PBE gives monoclinic ordered In0.5Ga0.5P0.25Sb0.375As0.375 in C2, #5 a calculated band gap of 0.00 eV. r²SCAN predicts that a (0 0 1) slab of body-centered tetragonal indium (t_film = 13.9 Å) has a calculated band gap of 0.00 eV. When bulk In (I4/mmm) is measured, the band gap is 0 eV (a metal, no gap). PBE gives a (1 1 0) slab of L10 PtFe (t_film = 9.5 Å) a calculated band gap of 0.00 eV. PBEsol gives Cd2SSe in Pmn21 a calculated band gap of 0.65 eV. optB88-vdW gives orthorhombic ordered Zr0.5Ti0.5O2 in P21212, #18 a calculated band gap of 2.68 eV. In the lab, Zr0.5Ti0.5O2 (alloy, Pbcn) shows a band gap of 3.65 eV (diffuse reflectance at room temperature). PBEsol gives a (0 0 1) slab of α-magnesium hydride in P42/mnm, #136 (t_film = 18.0 Å) a calculated band gap of 3.22 eV. HSE03 predicts that a (110) slab of lithium iodide (LiI) (~10 Å thick) has a calculated band gap of 4.31 eV. r2SCAN+rVV10 predicts that hexagonal indium monosulfide (InS) in P63/mmc, #194 has a calculated band gap of 1.26 eV. Experiment gives InS (β, orthorhombic, Pnnm) a band gap of 2.07 eV (indirect). PBE gives a (1 0 0) slab of tetragonal AuCuBi in P4/nmm, #129 (t_film = 6.3 Å) a calculated band gap of 0.00 eV. PBE+D3 gives the (0001) surface of β-Ge3N4 in P63/m (4.7 Å film) a calculated band gap of 0.32 eV. HSEsol predicts that a (1 1 0) slab of tetragonal K4PtNiH4 in P4/mmm, #123 (t_film = 5.7 Å) has a calculated band gap of 1.23 eV. rev-vdW-DF2 gives a 2D sheet of monoclinic ordered Sn0.5Ge0.5Se0.5Te0.5 in P21/m, #11 (2-layer slab) a calculated band gap of 0.68 eV. PBEsol+D3(BJ) gives a (0 1 0) slab of monoclinic Mg3Zn3SSe5 in Cm, #8 (t_film = 18.5 Å) a calculated band gap of 1.86 eV. PBE gives monoclinic CoPdGe2 in P21, #4 a calculated band gap of 0.00 eV. HSE06@PBE predicts that a 2D sheet of Janus SnSSe (2-layer slab) has a calculated band gap of 1.45 eV. When SnSSe (alloy, P-3m1) is measured, the band gap is 1.59 eV (nanostructure, diffuse reflectance). HSE06+D3(BJ) gives Bi3SbS2Se4 in Cm a calculated band gap of 0.76 eV. vdW-DF-cx predicts that a (1 0 0) slab of orthorhombic Sr4PdPb in Pmn21, #31 (t_film = 8.0 Å) (remark: doubtful: the gap is so narrow that the bands may be crossed or inverted) has a calculated band gap of 0.02 eV. PBE+D3(BJ) gives a 2D sheet of trigonal ordered SnS1.25Se0.75 in P3m1, #156 (2-layer slab) a calculated band gap of 0.88 eV. As measured, bulk SnS1.25Se0.75 (alloy, P-3m1) has an optical gap of 1.71 eV (300 K, piezoreflectance). HSE06 predicts that CdZnO2 in Cmmm has a calculated band gap of 1.57 eV. HSEsol predicts that monoclinic TiW2MoSe4Te3S in Pm, #6 has a calculated band gap of 0.00 eV. PBE+D4 gives a (0 0 1) slab of orthorhombic CdAs in Pbca, #61 (t_film = 4.1 Å) a calculated band gap of 1.12 eV. PBEsol gives a (11-20) slab of trigonal Ga2NP in P3m1, #156 (t_film = 5.3 Å) a calculated band gap of 1.01 eV. HSE06@PBE gives a sheet of In2NCl in Pmn21 (2 layers) a calculated band gap of 1.81 eV. HSE06@PBE gives monoclinic BiSbS3 in C2/m, #12 a calculated band gap of 1.06 eV. rSCAN gives monoclinic HfZr2N2 in P2/m, #10 a calculated band gap of 0.00 eV. HSE06@PBE gives a 2D sheet of SnPb3Te2Se2 a calculated band gap of 1.13 eV. PBE predicts that a (1 1 0) slab of orthorhombic TiMoSi4 in F222, #22 (t_film = 4.1 Å) has a calculated band gap of 0.00 eV. HSE06 predicts that a 2D sheet of monoclinic ordered In0.75Ga0.25Se in Pm, #6 (2-layer slab) has a calculated band gap of 1.80 eV. HSE06@PBE predicts that a (11-20) slab of trigonal CdZn2Se3 in P3m1, #156 (t_film = 8.1 Å) has a calculated band gap of 2.71 eV. HSE06@PBE predicts that a (11-20) slab of rhombohedral Li2TaSbO6 in R-3, #148 (t_film = 5.2 Å) has a calculated band gap of 4.18 eV. HSE06@PBE predicts that a (10-10) slab of zinc sulfide (ZnS) (roughly 13 Å in thickness, outermost S sites occupied by O) has a calculated band gap of 2.72 eV. PBEsol predicts that a (0 1 0) slab of orthorhombic tantalum pentoxide (Ta2O5) in Cmmm, #65 (t_film = 6.5 Å) has a calculated band gap of 1.92 eV. In the lab, bulk Ta2O5 (phase not stated) shows a band gap of 4.2 eV (300 K).